Computed values

Task: estimate the GGA-PBE result for rhombohedral FeBi2SnO6 (space group R3, No. 146) (remark: doubtful: it includes the strain energy of another functional's geometry).
Answer: formation energy -1.3 eV per atom

Q: What does GGA-PBE give for In4O4SSe (space group Pmmm) (+2% biaxial strain in the (001) plane, other dimensions held) (remark: doubtful)?
A: The D(E) averaged from about 0.2 eV below to about 0.2 eV above EF is 0.036 states/eV per atom.

Q: What does GGA-PBEsol give for Ti3C2Ge MAX phase?
A: The ρ is 5.543 g/cm^3, the average nearest-neighbor distance is 2.200 angstrom, the cell parameter a is 3.064 angstrom, the c is 17.70 angstrom and the mean distance d_avg of the 6 nearest atoms from the Ge site is 2.729 angstrom.
In experiments on it, the density is 5.55 g/cm³ (theoretical density from lattice parameters) and a = 3.077, c = 17.76 Å (Ti3SiC2 type).

Task: estimate the DFT-LDA result for hexagonal ScB5N6 (space group P-6m2, No. 187).
Answer: D(E) averaged from about 0.4 eV below to about 0.4 eV above EF 0.091 states/eV per atom

Task: estimate the GGA-PBEsol result for Sr2AlNbO6 (space group P4/mmm).
Answer: volume per atom 12 Å³ per atom

Q: What does AM05 give for monoclinic PdNi3Ge4 (space group Pm, No. 6)?
A: The D(E) averaged from about 0.2 eV below to about 0.2 eV above EF is 0.320 states/eV per atom.

Task: estimate the GGA-PBEsol result for half-Heusler MgCuSb.
Answer: volume per atom 20 Å³ per atom
In the lab, it shows a volume of 19.55 Å³/atom (diffraction).

Task: estimate the PET-OMAD-S (machine-learned potential) result for orthorhombic Ta2MoRu3Si3 (space group Amm2, No. 38).
Answer: formation energy -0.6 eV per atom

Task: estimate the PET-OMAD-S (machine-learned potential) result for TaSiC2 (space group R3m).
Answer: volume per atom 12 Å³ per atom

Q: What does PBE0@PBE give for trigonal CdHfMoO6 (space group P312, No. 149)?
A: The computed minimum direct band gap is 4.806 eV.

Task: estimate the PET-OMAD-S (machine-learned potential) result for hexagonal KY3S3TeSe (space group P-6, No. 174).
Answer: formation energy -1.3 eV per atom

Task: estimate the Stillinger-Weber (force field) result for trigonal ordered Hg0.5Zn0.5S (space group P3m1, No. 156) (remark: without LO-TO splitting).
Answer: ω_max(Γ) 450 cm⁻¹

Q: What does GGA-PBEsol give for Pt2Ti2GeSi3 (space group Pm) (on the lattice of Pt2Ni2GeSi3)?
A: The average nearest-neighbor distance is 2.421 angstrom and the mean distance d_avg of the 10 nearest atoms from the Ti site is 2.595 angstrom.

Task: estimate the PBE+U result for orthorhombic GdRh2Pt2 (space group Fddd, No. 70).
Answer: formation energy -0.3 eV per atom

Task: estimate the r²SCAN result for Pb10S9Se (space group C2/m).
Answer: cell parameter a 30.29 angstrom, unit-cell edge length b 4.238 angstrom, c 8.476 angstrom, ρ 7.521 g/cm^3, average nearest-neighbor distance 2.976 angstrom and β (conventional cell) 98.05 °

Q: What does SevenNet-l3i5 (machine-learned potential) give for Cd2SSe (space group R3m)?
A: The volume per atom is 28 Å³ per atom.